First-principles data

Compound; Space group; System; Functional; Remark; Result; measured
hafnium triselenide (HfSe₃); P2₁/m, #11; substitutional platinum impurity at the selenium site (site 1 of 3), 1 of 24 replaced; r2SCAN+D3(BJ); -; "unit-cell parameter a 5.319 angstrom; b lattice parameter 3.725 angstrom; lattice parameter c 9.488 angstrom; avg. dopant–NN distance 2.393 angstrom; change in average atomic volume -1.400 %"; -
tantalum(II) oxide (TaO); Pm3̄m, #221; substitutional molybdenum impurity at the tantalum site, 1 of 12 replaced; DFT (r2SCAN); -; "unit-cell parameter a 4.203 angstrom; average distance from the impurity site to the 4 nearest atoms 2.126 angstrom; change in average atomic volume -0.412 %"; -
YHfCoAs₂; P6₃mc, #186; -; DFT (r2SCAN); -; "unit-cell parameter a 4.037 angstrom; lattice parameter c 13.25 angstrom"; -
FeAl₆Ge₂; P31m, #157; substitutional arsenic impurity at the germanium site, 1 of 12 replaced; DFT (r2SCAN); -; "unit-cell parameter a 6.707 angstrom; lattice parameter c 3.645 angstrom; average distance from the impurity site to the 9 nearest atoms 2.776 angstrom; change in average atomic volume 0.050 %"; -
K6CuSi2O8; P-1; S substituting for O (site 3 of 4), 4.17% S; hybrid DFT (HSE06); -; "unit-cell parameter a 6.283 angstrom; b lattice parameter 6.756 angstrom; lattice parameter c 7.642 angstrom; avg. dopant–NN distance 2.159 angstrom; change in average atomic volume 2.832 %"; -
pyrite-type palladium diselenide; -; substitutional lead impurity at the palladium site, x_Pb = 25%; DFT (r2SCAN); -; "unit-cell parameter a 6.460 angstrom; average distance from the impurity site to the 6 nearest atoms 3.040 angstrom; change in average atomic volume 11.15 %"; -
Mn₂Ir₂Co₂GaSi; P4̄m2, #115; -; DFT (r2SCAN); -; "unit-cell parameter a 4.135 angstrom; lattice parameter c 5.889 angstrom"; -
RbGdTe₄; P4/nbm, #125; -; DFT (PBEsol); -; "unit-cell parameter a 6.759 angstrom; lattice parameter c 9.085 angstrom; ρ_calc 6.026 g cm⁻³; average distance from each atom to its closest neighbor 3.026 angstrom; shortest nearest-neighbor distance 2.811 angstrom"; a = 6.859, c = 9.001 Å (diffraction)
Y3Sc4N7; Immm; S substituting for N (site 3 of 4), 1 in 14; DFT (r2SCAN); -; "unit-cell parameter a 3.328 angstrom; b lattice parameter 4.771 angstrom; lattice parameter c 23.46 angstrom; average distance from the impurity site to the 6 nearest atoms 2.542 angstrom; change in average atomic volume 3.451 %"; -
C15 ZrMo₂; -; substitutional hafnium impurity at the zirconium site, 1 of 8 replaced; DFT (r2SCAN); -; "unit-cell parameter a 7.591 angstrom; average distance from the impurity site to the 16 nearest atoms 3.177 angstrom; change in average atomic volume -0.250 %"; -
PdGeSe4; P-1; As substituting for Ge, 1 in 6; rVV10; -; "unit-cell parameter a 3.731 angstrom; b lattice parameter 6.089 angstrom; lattice parameter c 6.450 angstrom; average distance from the impurity site to the 6 nearest atoms 2.667 angstrom; change in average atomic volume -0.142 %"; -
Ca₂LaRuO₆; Pc, #7; substitutional sodium impurity at the calcium site (6-fold site), 1 of 8 replaced; DFT (r2SCAN); not the ground state; "unit-cell parameter a 5.581 angstrom; b lattice parameter 5.849 angstrom; lattice parameter c 9.781 angstrom; average distance from the impurity site to the 6 nearest atoms 2.302 angstrom; change in average atomic volume -0.778 %"; -
In3Se4; R-3m; Mo substituting for In (6-fold site), 1 in 12; r2SCAN+rVV10; -; "unit-cell parameter a 4.001 angstrom; lattice parameter c 38.10 angstrom; average distance from the impurity site to the 6 nearest atoms 2.651 angstrom; change in average atomic volume -0.121 %"; -
Hf₃Te₂; I4/mmm, #139; substitutional aluminum impurity at the hafnium site (10-fold site), x_Al = 6.67%; r2SCAN+D3(BJ); -; "unit-cell parameter a 3.662 angstrom; lattice parameter c 18.09 angstrom; average distance from the impurity site to the 10 nearest atoms 3.072 angstrom; change in average atomic volume -1.729 %"; -
CsAgF₃; I4/mcm, #140; substitutional oxygen impurity at the fluorine site (5-fold site), x_O = 16.7%; DFT (r2SCAN); doubtful; "unit-cell parameter a 6.181 angstrom; lattice parameter c 9.166 angstrom"; -
Y₂Co₂Ga; P4/mbm, #127; -; DFT (r2SCAN); -; "unit-cell parameter a 7.045 angstrom; lattice parameter c 3.844 angstrom"; -